First-principles data

DFT-LDA gives TlNa$_{2}$AgO$_{2}$ (I4/mmm, No. 139) a calculated bandgap energy of 0.00 eV.
HISS gives TaFeCo4 (F-43m) a calculated bandgap energy of 0.00 eV.
HSE06 hybrid DFT gives ordered Sn$_{0.25}$Ge$_{0.75}$S (Pmmm, No. 47) a calculated bandgap energy of 0.00 eV. When Sn0.25Ge0.75S (Pnma) is measured, the band gap is 1.4 eV (nanostructure, diffuse reflectance).
DD-RSH-CAM gives HfZr$_{2}$SiC$_{4}$ (P3m1, No. 156) a calculated bandgap energy of 1.28 eV.
rev-vdW-DF2 predicts that ordered Hf$_{0.5}$Zr$_{0.5}$S$_{1.25}$Te$_{0.75}$ (Pm, No. 6) has a calculated bandgap energy of 0.00 eV.
GW (G0W0 from PBE) gives C2N2S (Pbca) a calculated bandgap energy of 6.69 eV.
DFT (PBEsol) predicts that VSe (vanadium(II) selenide) (Cmcm, No. 63) (+1.5% uniaxial strain along [010]) has a calculated bandgap energy of 0.25 eV.
B3PW91 gives WOBr$_{4}$ (tungsten(VI) oxytetrabromide) (I4, No. 79) (-0.75% biaxial strain in the (001) plane) a calculated bandgap energy of 2.11 eV.